DFT results

Si (silicon) in C2/m was studied in HSE06, where its computed band gap Eg equals 0.85 eV. Measurements on Si (diamond, Fd-3m) find a band gap of 1.11 eV (298 K).
Within PBE, the (100) surface of Cu3SbSe4 in I-42m (14.3 Å film) is found to have a computed band gap Eg of 0.00 eV. In experiments on bulk Cu3SbSe4 (I-42m), the band gap is 0.31 eV.
Within r2SCAN, the (010) surface of In3GaAs2Sb2 in Cm (11.0 Å film) is found to have a computed band gap Eg of 0.77 eV.
Within HSE06@PBE, the (110) face of B3 magnesia (11.2 Å thick film) is found to have a computed band gap Eg of 4.60 eV. When bulk MgO (rock-salt, Fm-3m) is measured, the band gap is 7.8 eV (approximate).
Within r2SCAN, Cs1 K3 Na4 Se4 in P-43m is found to have a computed band gap Eg of 2.26 eV.
An ultrathin sheet of Bi1 Sb1 Te3 in R3m (N = 2 layers) was studied in PBE0@PBE, where its computed band gap Eg equals 1.15 eV.
Within PBEsol, a (100)-oriented slab of Cu3Si (tricopper silicide) (approx. thickness 7 Å, Ag instead of the outermost Cu) is found to have a computed band gap Eg of 0.00 eV.
The (111) face of Cs2TeCl6 (cesium hexachlorotellurate) in Fm-3m (11.6 Å thick film) was studied in PBE, where its computed band gap Eg equals 2.51 eV. In the lab, bulk Cs2TeCl6 (Fm-3m) shows an optical gap of 2.51 eV (powder, optical absorption edge).
Within PBEsol, ordered Si1.5Ge1.5N4 in P-6 is found to have a computed band gap Eg of 3.19 eV.
Within HSE06, C2 Ga1 V1 in P63mc is found to have a computed band gap Eg of 0.96 eV.
Within PBE, the (010) face of O4 Ta1 W1 in Cmmm (14.2 Å thick film) is found to have a computed band gap Eg of 0.00 eV.
The (100) face of Ge5 Si1 in I-4m2 (8.1 Å layer with hydrogen surface passivation) was studied in PBE0@PBE, where its computed band gap Eg equals 2.36 eV.
Within PBEsol, the (11-20) face of N2 Ta1 W1 in P-6m2 (7.2 Å thick film) is found to have a computed band gap Eg of 0.00 eV.
The (110) face of Ag4 O4 W1 in I4/mmm (9.9 Å thick film) was studied in HSE06@PBE, where its computed band gap Eg equals 1.13 eV.
Cl1 Te1 Y1 in P63mc was studied in HSE06@PBE, where its computed band gap Eg equals 2.49 eV.
Within PBE, wurtzite cuprous chloride in P63mc is found to have a computed band gap Eg of 0.56 eV. Experiment gives CuCl (F-43m) a band gap of 3.3 eV.